[PBE] 19H-SiC, biaxial ε∥ = +0.5%, (10-10) plane: cell volume per atom = 10.6 Å3/atom [experiment: unstrained SiC (P3m1): volume 10.34 Å³/atom (diffraction)]
[PBE] Mg2ZnO3 [#187]: cell volume per atom = 11.5 Å3/atom
[PBE] GaN, biaxial ε∥ = +1%, (0001) plane: lattice parameter along the a axis = 3.251 Å, unit cell dimension c = 5.220 Å, mass density = 5.822 g/cm^3, mean nearest-neighbour distance = 1.978 Å, shortest bond length from Ga to its first coordination sphere = 1.978 Å, longest Ga bond length in the first coordination shell = 1.980 Å [experiment: unstrained GaN (hexagonal, P63mc): a = 3.19, c = 5.177 Å (polycrystal, powder X-ray diffraction); unstrained GaN (wurtzite, P63mc): density 6.095 g/cm³ (300 K)]
[r²SCAN] CSi7 [#121]: Hill-averaged shear modulus GH = 85.09 GPa, E_Hill = 205.5 GPa, second-order elastic constant C11 = 201.9 GPa, second-order elastic constant C12 = 74.11 GPa, second-order elastic constant C13 = 75.25 GPa
[HSE06@PBE] α-LiAlO2 [R-3m]: theoretical lowest direct band-gap energy E_dir = 8.417 eV
[PBEsol] Sn5S2Te3 [#139]: mass density = 6.112 g/cm^3, mean nearest-neighbour distance = 2.906 Å, lattice parameter along the a axis = 4.326 Å, unit cell dimension c = 30.22 Å, ⟨d⟩ from the Sn site to its 6 NNs = 3.048 Å
[LDA] SrPbZr2O6 [Pmm2] (remark: doubtful: it includes the strain energy of another functional's geometry): heat of formation = -3.32 eV/atom
[PBE] Pb2SnSe3 [I4/mmm], at 1 GPa: cell volume per atom = 28.6 Å3/atom
[r²SCAN] MgCu2SiSe4 [#31], uniaxially strained by -1.5% along [100]: hole conductivity effective mass (directional harmonic mean) = 0.538 m_0, energy relative to the unstrained structure = 1.146 meV atom⁻¹, σ_uniaxial (tensile > 0) = -1.083 GPa
[PBEsol] Na4AgF3Br2 [#71], uniaxially strained by +1% along [010]: energy relative to the unstrained structure = 0.246 meV atom⁻¹, σ_uniaxial (tensile > 0) = 0.424 GPa
[rev-vdW-DF2] WReS3Te [#156]: density of states within about 0.2 eV of the Fermi energy = 0.365 states/eV per atom
[PBE] wurtzite ZnS: wavenumber of the lowest-lying optical phonon at the Brillouin zone centre (negative if imaginary) = 67.37 cm^-1, average high-frequency dielectric constant = 5.845 [experiment: ZnS (phase not stated): electronic permittivity 5.07 (300 K)]
[PBEsol] HgMnSi [#216] (remark: not the ground state): net magnetic moment μ = 1.46 Bohr magnetons per atom
[PBE] Ga2PbGeI2, free-standing 2D crystal: mean nearest-neighbour distance = 2.904 Å, thickness between the outermost atoms = 8.985 Å, lattice parameter along the a axis = 4.111 Å, ⟨d⟩ from the Ga site to its 6 NNs = 2.999 Å
[PBE] CdMnTe2 [R3m], -2.25% uniaxial strain along [11-20] (remark: not the ground state): unit cell dimension c = 22.42 Å, mass density = 5.186 g/cm^3, mean nearest-neighbour distance = 2.765 Å, shortest bond length from Te to its first coordination sphere = 2.727 Å, longest Te bond length in the first coordination shell = 2.861 Å, average transverse strain = 0.771 %
[vdW-DF-C09] SrHfPt2 [#38]: cell volume per atom = 21.0 Å3/atom
[vdW-DF-C09] Pb3C2Ge [#44]: density of states within about 0.2 eV of the Fermi energy = 0.162 states/eV per atom, Hill-averaged shear modulus GH = 27.56 GPa, E_Hill = 72.09 GPa, polycrystalline Poisson's ratio ν (Hill average) = 0.308, vL (polycrystal) = 3.397 km/s, shear sound speed (polycrystalline) = 1.791 km/s
[HSE06@PBE] MgC2 [I4/mmm]: theoretical band gap = 2.94 eV
[SevenNet-l3i5 (machine-learned potential)] SrC2N2O2 [#15]: wavenumber of the lowest-lying optical phonon at the Brillouin zone centre (negative if imaginary) = 60.06 cm^-1
[r²SCAN] bcc Fe [Im-3m]: Fermi-level density of states = 0.729 states/eV per atom, avg. Fermi velocity vF = 4.601 10⁵ m/s, spin polarisation in the vicinity of the Fermi level = -65.97 %, max. atomic spin moment ms = 2.827 Bohr magnetons [experiment: ordered moment 2.175 μB (α, for Fe, 300 K, spin moment)]
[PBEsol] In3Ga3P4Sb2 [#8]: cell volume per atom = 25.4 Å3/atom
[MEAM (force field)] Ti7V [#187], biaxial ε∥ = -1%, (0001) plane: energy relative to the unstrained structure = 2.255 meV atom⁻¹, mean in-plane stress σ∥ (positive = tensile) = -2.115 GPa
[PBE] Mn2SeSO8 [#38], under biaxial strain of +2% in the (001) plane, other dimensions fixed (remark: doubtful): average electron effective mass = 1.40 m_0
[PBEsol] TiPtNi2Si4 [Pm], +1.5% uniaxial strain along [001]: cell volume per atom = 13.4 Å3/atom